NbCuAu₃As₃ [C2/m, No. 12]; r2SCAN+rVV10; E_form -0.2 eV/atom
PrCd₃ [Fm3̄m, No. 225]; r2SCAN; E_form -0.4 eV/atom; vs experiment: formation enthalpy -155.2 kJ/mol (298 K, solution calorimetry in liquid Sn)
In₁₃P₁₁S₃ [Cc, No. 9]; r2SCAN+rVV10; E_form -0.4 eV/atom
NbCo2As3 [Pmn21]; r2SCAN+rVV10; E_form -0.4 eV/atom
Y3B4 [Immm], no spin; r2SCAN; E_form -0.5 eV/atom
LiYV₂O₆ [P4₂/nmc, No. 137]; r2SCAN; E_form -2.9 eV/atom
LaTaCuSi [Pmma, No. 51]; r2SCAN; E_form -0.4 eV/atom
Ni₃(PO₄)₂ [R3̄m, No. 166]; r2SCANh; E_form -2.0 eV/atom
Fe₂NF₃ [P2₁/c, No. 14]; r2SCAN+U; E_form -1.6 eV/atom
YZn2MoO6 [Pca21]; r2SCAN; E_form -2.4 eV/atom
Ta₄Nb₂Mn₇ [R3̄m, No. 166]; r2SCAN; E_form -0.1 eV/atom
BaCa₃TiAs₄ [P4̄3n, No. 218]; r2SCAN; E_form -1.3 eV/atom